Simulation summary

[DFT-PBEsol] tetragonal LiGaSe₂ (LGSe) (P4̄m2, tetragonal), Pm ordering, 67% unlike pairs: average volume per atom = 23.0 Å3/atom [experimental value: LiGaSe2 (Pna21): volume 22.98 Å³/atom (diffraction)]
[DFT-PBE] B2 PdIn: average volume per atom = 18.3 Å3/atom
[SevenNet-0+D3(BJ) (machine-learned potential)] tetragonal ZrGeSi₂O₈ (I4̄, tetragonal), (001) biaxial strain, ε = +1.5%: average volume per atom = 9.4 Å3/atom
[DFT (LDA)] hexagonal GeC (germanium carbide) (P6₃/mmc, hexagonal): average volume per atom = 18.1 Å3/atom
[SevenNet-l3i5 (machine-learned potential)] monoclinic ZrGe₂SiO₈ (C2, monoclinic), (001) biaxial strain, ε = -1.5%: average volume per atom = 18.0 Å3/atom
[DFT-r2SCAN] tetragonal YRu₂Si₂ (I4/mmm, tetragonal): average volume per atom = 16.6 Å3/atom
[DFT-PBEsol] bcc indium: average volume per atom = 25.8 Å3/atom [experimental value: In (I4/mmm): volume 26.14 Å³/atom (diffraction)]
[DFT-PBEsol] Sc8O8STe3 (P4/mmm): average volume per atom = 15.4 Å3/atom
[DFT-PBE] FeNi2O4 (Fd-3m), +1.6% biaxial strain in the (001) plane (remark: doubtful): average volume per atom = 9.6 Å3/atom
[MACE-MPA-0 (machine-learned potential)] hexagonal Mg₂Pd (P6₂22, hexagonal): average volume per atom = 19.3 Å3/atom
[DFT-PBEsol] rhombohedral MnS (manganese(II) sulfide) (R3̄m, rhombohedral): average volume per atom = 15.9 Å3/atom [experimental value: MnS (F-43m): volume 21.95 Å³/atom (diffraction)]
[MS2] tetragonal CePdGa₆ (P4/mmm, tetragonal): average volume per atom = 18.2 Å3/atom
[DFT-PBE] Li2TiF6 (P42/mnm), -0.5% uniaxial strain along [100]: average volume per atom = 11.2 Å3/atom [experimental value: unstrained Li2TiF6 (P42/mnm): volume 10.64 Å³/atom (diffraction)]
[PET-MAD-S 1.6 (machine-learned potential)] rhombohedral ZnSiCl₆ (R3̄, rhombohedral): average volume per atom = 20.4 Å3/atom
[WC] trigonal ordered In₀.₅Al₀.₅N (P3m1, trigonal), (0001) biaxial strain, ε = +0.8%: average volume per atom = 13.2 Å3/atom
[DFT-PBE] cubic Li₂O (lithia) (Fm3̄m, cubic), (111) biaxial strain, ε = +1.6%: average volume per atom = 8.5 Å3/atom [experimental value: unstrained Li2O (Fm-3m): volume 8.22 Å³/atom (diffraction)]